Be2SrN2 [I4/mcm, #140]; HSE06; volume 11.8 Å^3/atom; vs lab value: volume 11.93 Å³/atom (diffraction)
ThSrBr6 [R-3, #148]; r2SCAN+rVV10; magnetization M 0.00 Bohr magnetons per atom
NaLiTe [Pnma]; r²SCAN; density 3.56 g/cm^3; decomposition energy (negative if stable) -15 meV/atom; atomization energy per atom 2.82 eV atom⁻¹
ferric oxide [C2/m, #12], element: Fe; PBEsol+U+V (U and V by linear response); PBEsol+U+V max. site moment 3.85 Bohr magnetons
ZrGeTe [Pnma]; r²SCAN; magnetization M 0.00 Bohr magnetons per atom
Sr3P2S8 [P-3]; r2SCAN+rVV10; volume 23.5 Å^3/atom
CuCaSr [P-62m, #189]; r²SCAN; density 3.36 g/cm^3; decomposition energy (negative if stable) 103 meV/atom; atomization energy per atom 2.56 eV atom⁻¹; N(EF) 0.87 per eV per atom
Be2Ru2Ca [I4/mmm, #139]; r²SCAN; formation enthalpy 0.04 eV atom⁻¹
lanthanum copper oxyselenide [P4/nmm, #129]; r2SCAN+rVV10; formation enthalpy -2.25 eV atom⁻¹
KNaMnO2 [Cccm]; r²SCAN; volume 15.2 Å^3/atom
SbO2F [Pnma, #62]; r2SCAN+rVV10; shear modulus of elasticity 35 GPa; E 88 GPa
CuK3C4 [Pbam, #55]; r²SCAN; formation enthalpy 0.22 eV atom⁻¹